DFT results

Calculations on a beryllium dopant on an aluminum site in calcium ferrite-type magnesium aluminium oxide (space group Pnma) (site 4c at 0.09 0.25 0.9) with HSE06 hybrid DFT (remark: further charges may be stable) yield a transition level above valence band (0/-1) of 1.02 eV and a transition level below conduction band (0/-1) of 6.11 eV.
In experiments on Ge0.75Sn0.25S (Pnma), the band gap is 1.4 eV (nanostructure, diffuse reflectance). With HSE06 hybrid DFT, we obtain for a random alloy of Ge0.75Sn0.25S (space group Pnma) a calculated band gap of 1.66 eV.
With r2SCAN meta-GGA, we obtain for a defect pair of a chlorine dopant on an oxygen site and a chlorine dopant on an oxygen site in alpha-aluminum(III) oxide (remark: the host may rearrange around Cl_O(-1)) a binding energy (positive if they attract) (Cl_O(-1) + Cl_O(+1) → Cl_O–Cl_O(0)) of 1.53 eV.
With r²SCAN+rVV10 with HSE06 band edges, we obtain for antisite beryllium on the zinc sublattice in tetragonal Zn$_3$BeTe$_4$ (space group I-42m) (site 4d at 0 0.5 0.25, in the growth that favours it most) a formation energy with Fermi level in mid gap of 0.04 eV.
Calculations on a silicon dopant on an aluminum site in orthorhombic AgAlTeSe (space group I2$_1$2$_1$2$_1$) with r²SCAN+rVV10 with HSE06 band edges yield a transition level above valence band (+1/-1) of 1.71 eV and a transition level below conduction band (+1/-1) of 0.36 eV.
Calculations on an aluminum dopant on a titanium site in ilmenite-type zinc metatitanate with r²SCAN with HSE06 band edges yield an emission width at 300 K (electron capture at charge 0) of 0.63 eV.
Calculations on a defect pair of a titanium dopant on a gallium site and a tin dopant on a gallium site in β-gallium sesquioxide with HSE06 hybrid DFT yield a binding energy (positive if they attract) (Fermi level at the host's own trapped hole's level) of -0.38 eV, a binding energy (positive if they attract) (Fermi level at mid-gap) of -0.38 eV, a binding energy (positive if they attract) (Fermi level at the conduction band's bottom) of 0.01 eV and a binding energy (positive if they attract) (between neutral defects) of 0.01 eV.
Calculations on tetragonal Ta$_3$Mo$_3$N$_4$(101) surface (space group P4mm) (terminated by TaMo over 2 N and, on the other side, terminated by 2 Ta over 2 N) with r2SCAN meta-GGA yield a mean surface energy of 3.24 J/m² and a mean tensile surface stress averaged over directions of 2.4 N/m.
With r2SCAN meta-GGA, we obtain for hexagonal GdNi$_4$B(10-11) surface (space group P6/mmm) (terminated by half a plane of Gd over Ni) a tensile surface stress averaged over directions of 1.7 N/m.
Calculations on a gallium vacancy in tetragonal zinc selenogallate (space group P-42m) with r²SCAN with HSE06 band edges (remark: further charges may be stable) yield an emission width at 300 K (hole capture at charge -1) of 0.31 eV.
With HSE06 hybrid DFT, we obtain for trigonal InAlVF$_6$(2-1-14) surface (space group P312) (terminated by F over InAlVF$_4$, from the bulk band edges) an ionization potential of 5.36 eV.
Calculations on a defect pair of the hydrogen interstitial and an oxygen vacancy in monoclinic hafnium zirconate (space group Pc) (an ordered alloy) with PBE0 (remark: the atom fills the vacancy) yield a binding energy (positive if they attract) (v_O(0) + H_i(+1) → v_O–H_i(+1)) of 2.56 eV.
Calculations on a defect pair of antisite silicon on the carbon sublattice and a germanium dopant on a silicon site in 4H-carborundum with HSE06 hybrid DFT (remark: Ge_Si–Si_C(0) can rearrange into a lower defect) yield a net spin moment (charge 0) of 0 μB.
Calculations on an aluminum dopant on a magnesium site in wurtzite-stannite Cu$_2$MgSiS$_4$ with DD-RSH-CAM yield a transition level above valence band (+1/0) of 2.93 eV, a transition level below conduction band (+1/0) of 0.90 eV, a transition level above valence band (0/-1) of 3.39 eV, a transition level below conduction band (0/-1) of 0.44 eV, a transition level above valence band (-1/-3) of 3.68 eV and a transition level below conduction band (-1/-3) of 0.15 eV.
With r²SCAN+rVV10 with HSE06 band edges, we obtain for a fluorine dopant on a selenium site in tetragonal Ag$_2$InGaSe$_4$ (space group I-4) (in the growth that favours it most) a formation energy with Fermi level at valence band top (charge +1) of 0.69 eV and a formation energy with Fermi level at valence band top (charge -1) of 2.46 eV.
Calculations on monoclinic Bi$_2$InCrO$_6$(001) surface (space group P2$_1$/c) (terminated by BiO over O) with r²SCAN+U yield an outer atoms move out from slab middle (Bi) of 0.13 Å and an outer atoms move out from slab middle (O) of -0.16 Å.